Calculations on bismuth oxytelluride (Bi₂O₂Te) in I4/mmm, no. 139 with SevenNet-0 (machine-learned potential) yield an elastic tensor component C44 of 28.57 GPa, a ν (Hill average) of 0.296, a longitudinal sound speed in the polycrystalline material of 3.376 km/s, a transverse elastic wave velocity in the polycrystal of 1.818 km/s and a θ_D from the mean sound velocity of 219.8 K. Calculations on Pb4MnSe4Te in I-4 with PET-OMat-S (machine-learned potential) yield an elastic tensor component C44 of 11.90 GPa, a ν (Hill average) of 0.321, a longitudinal sound speed in the polycrystalline material of 2.647 km/s, a transverse elastic wave velocity in the polycrystal of 1.359 km/s and a θ_D from the mean sound velocity of 143.9 K. With MACE-MPA-0 (machine-learned potential), we obtain for Ta₄WC₄ (tantalum tungsten carbide) in I4/m, no. 87 an elastic tensor component C44 of 136.2 GPa, a ν (Hill average) of 0.281, a longitudinal sound speed in the polycrystalline material of 5.895 km/s, a transverse elastic wave velocity in the polycrystal of 3.252 km/s and a θ_D from the mean sound velocity of 471.6 K. Calculations on Zr₄MoGe₃ (zirconium molybdenum germanide) in I4/mcm, no. 140 with PET-MAD-S 1.6 (machine-learned potential) yield an elastic tensor component C44 of 38.92 GPa, a ν (Hill average) of 0.289, a longitudinal sound speed in the polycrystalline material of 5.236 km/s, a transverse elastic wave velocity in the polycrystal of 2.852 km/s and a θ_D from the mean sound velocity of 358.4 K. Calculations on cubic perovskite silver tantalate (on the lattice of KTaO3) with LDA yield an elastic tensor component C44 of 58.39 GPa, a ν (Hill average) of 0.314, a longitudinal sound speed in the polycrystalline material of 6.062 km/s, a transverse elastic wave velocity in the polycrystal of 3.157 km/s and a θ_D from the mean sound velocity of 456.6 K. With PET-OMat-S (machine-learned potential), we obtain for MgLa2NbO6 in R-3 an elastic tensor component C44 of 54.89 GPa, a ν (Hill average) of 0.307, a longitudinal sound speed in the polycrystalline material of 6.110 km/s, a transverse elastic wave velocity in the polycrystal of 3.223 km/s and a θ_D from the mean sound velocity of 455.8 K. With SevenNet-l3i5 (machine-learned potential), we obtain for the Ir-Ru compound IrRu in P-3m1, no. 164 an elastic tensor component C44 of 93.48 GPa, a ν (Hill average) of 0.367, a longitudinal sound speed in the polycrystalline material of 5.232 km/s, a transverse elastic wave velocity in the polycrystal of 2.399 km/s and a θ_D from the mean sound velocity of 332.2 K. Calculations on CdZn₅S₅Se in P3m1, no. 156 with Stillinger-Weber (force field) yield an elastic tensor component C44 of 28.38 GPa, a ν (Hill average) of 0.326, a longitudinal sound speed in the polycrystalline material of 5.273 km/s, a transverse elastic wave velocity in the polycrystal of 2.680 km/s and a θ_D from the mean sound velocity of 323.5 K. Calculations on Cd₃Zn₃S₂Te₄ in P3m1, no. 156 with PBEsol yield an elastic tensor component C44 of 14.54 GPa, a ν (Hill average) of 0.345, a longitudinal sound speed in the polycrystalline material of 3.633 km/s, a transverse elastic wave velocity in the polycrystal of 1.768 km/s and a θ_D from the mean sound velocity of 195.0 K. With PET-OMAD-S (machine-learned potential), we obtain for CaInCl₃ (calcium indium chloride) in R3m, no. 160 an elastic tensor component C44 of 14.97 GPa, a ν (Hill average) of 0.294, a longitudinal sound speed in the polycrystalline material of 3.520 km/s, a transverse elastic wave velocity in the polycrystal of 1.903 km/s and a θ_D from the mean sound velocity of 201.9 K. With PET-OMat-S (machine-learned potential), we obtain for the Ru-Ir-Co compound Ru₃Ir₂Co₇ in P3m1, no. 156 an elastic tensor component C44 of 100.0 GPa, a ν (Hill average) of 0.263, a longitudinal sound speed in the polycrystalline material of 5.480 km/s, a transverse elastic wave velocity in the polycrystal of 3.110 km/s and a θ_D from the mean sound velocity of 444.8 K. Calculations on Cd₂AlIn₃Se₈ (cadmium aluminum indium selenide) in R-3m, no. 166 with MACE-MPA-0+D3(BJ) (machine-learned potential) yield an elastic tensor component C44 of 14.12 GPa, a ν (Hill average) of 0.373, a longitudinal sound speed in the polycrystalline material of 3.701 km/s, a transverse elastic wave velocity in the polycrystal of 1.664 km/s and a θ_D from the mean sound velocity of 190.1 K. With PBEsol, we obtain for MgCd₃Te₄ (magnesium cadmium telluride) in P-43m, no. 215 an elastic tensor component C44 of 18.51 GPa, a ν (Hill average) of 0.350, a longitudinal sound speed in the polycrystalline material of 3.285 km/s, a transverse elastic wave velocity in the polycrystal of 1.576 km/s and a θ_D from the mean sound velocity of 162.8 K. With PET-OMat-S (machine-learned potential), we obtain for AgIn2PSe2 in I-4m2 an elastic tensor component C44 of 24.72 GPa, a ν (Hill average) of 0.327, a longitudinal sound speed in the polycrystalline material of 3.768 km/s, a transverse elastic wave velocity in the polycrystal of 1.911 km/s and a θ_D from the mean sound velocity of 209.7 K. In the lab, NbO2 (I41/a) shows a C44 of 94 GPa (low-temperature phase (distorted rutile), single crystal, low temperature), a Poisson's ratio of 0.318 (tetragonal, 298 K, Hill average from single-crystal constants, ultrasonic pulse), a longitudinal speed of sound of 7.877 km/s (tetragonal, 298 K, Hill average from single-crystal constants, ultrasonic pulse), a transverse speed of sound of 4.041 km/s (tetragonal, 296 K, Hill average from single-crystal constants, ultrasonic pulse) and a Debye temperature of 591 K (single crystal, 295 K, from elastic constants, ultrasonic pulse transit times). Calculations on α-niobium dioxide with SevenNet-l3i5 (machine-learned potential) yield an elastic tensor component C44 of 74.62 GPa, a ν (Hill average) of 0.363, a longitudinal sound speed in the polycrystalline material of 7.261 km/s, a transverse elastic wave velocity in the polycrystal of 3.372 km/s and a θ_D from the mean sound velocity of 490.6 K. With EAM (force field), we obtain for the Mo-Co-Al compound Mo₃Co₃Al₂ in R32, no. 155 an elastic tensor component C44 of 58.88 GPa, a ν (Hill average) of 0.339, a longitudinal sound speed in the polycrystalline material of 5.326 km/s, a transverse elastic wave velocity in the polycrystal of 2.627 km/s and a θ_D from the mean sound velocity of 357.6 K. With r2SCAN, we obtain for the Cu-Al compound Cu₃Al in Pm-3m, no. 221 (on the lattice of Ni3Al) an elastic tensor component C44 of 141.5 GPa and a ν (Hill average) of 0.362. Calculations on LiYbCu₂P₂ (lithium ytterbium copper phosphide) in P-3m1, no. 164 with r2SCAN yield an elastic tensor component C44 of 50.24 GPa, a ν (Hill average) of 0.239, a longitudinal sound speed in the polycrystalline material of 4.961 km/s, a transverse elastic wave velocity in the polycrystal of 2.905 km/s and a θ_D from the mean sound velocity of 391.1 K. Calculations on Co2Pt4AuNi in P4mm with PET-OMat-S (machine-learned potential) yield an elastic tensor component C44 of 67.76 GPa, a ν (Hill average) of 0.341, a longitudinal sound speed in the polycrystalline material of 4.054 km/s, a transverse elastic wave velocity in the polycrystal of 1.993 km/s and a θ_D from the mean sound velocity of 274.7 K. With PET-OMat-S (machine-learned potential), we obtain for the Sc-Pd-Al compound ScPd₅Al₄ in P4/mmm, no. 123 an elastic tensor component C44 of 66.56 GPa, a ν (Hill average) of 0.349, a longitudinal sound speed in the polycrystalline material of 5.153 km/s, a transverse elastic wave velocity in the polycrystal of 2.481 km/s and a θ_D from the mean sound velocity of 334.9 K. Calculations on Mo₂CrNiN (molybdenum chromium nickel nitride) in P4/mmm, no. 123 with MACE-MPA-0 (machine-learned potential) yield an elastic tensor component C44 of 69.74 GPa, a ν (Hill average) of 0.362, a longitudinal sound speed in the polycrystalline material of 6.539 km/s, a transverse elastic wave velocity in the polycrystal of 3.038 km/s and a θ_D from the mean sound velocity of 439.0 K. Calculations on the La-Au-Zn-Bi compound LaAuZnBi₂ in P3m1, no. 156 with PET-OMat-S (machine-learned potential) yield an elastic tensor component C44 of 14.53 GPa, a ν (Hill average) of 0.319, a longitudinal sound speed in the polycrystalline material of 2.679 km/s, a transverse elastic wave velocity in the polycrystal of 1.381 km/s and a θ_D from the mean sound velocity of 147.0 K. As measured, Se (P3221) has a C44 of 14.9 GPa (hexagonal, single crystal, 300 K) and a Poisson's ratio of 0.27 (trigonal, isotropic value calculated from elastic data). With MACE-MPA-0+D3(BJ) (machine-learned potential), we obtain for trigonal selenium in P3₂21, no. 154 an elastic tensor component C44 of 10.40 GPa and a ν (Hill average) of 0.343. Calculations on La2InGaC2O2 in P3m1 with SevenNet-0+D3(BJ) (machine-learned potential) yield an elastic tensor component C44 of 35.99 GPa, a ν (Hill average) of 0.354, a longitudinal sound speed in the polycrystalline material of 5.078 km/s, a transverse elastic wave velocity in the polycrystal of 2.416 km/s and a θ_D from the mean sound velocity of 319.4 K.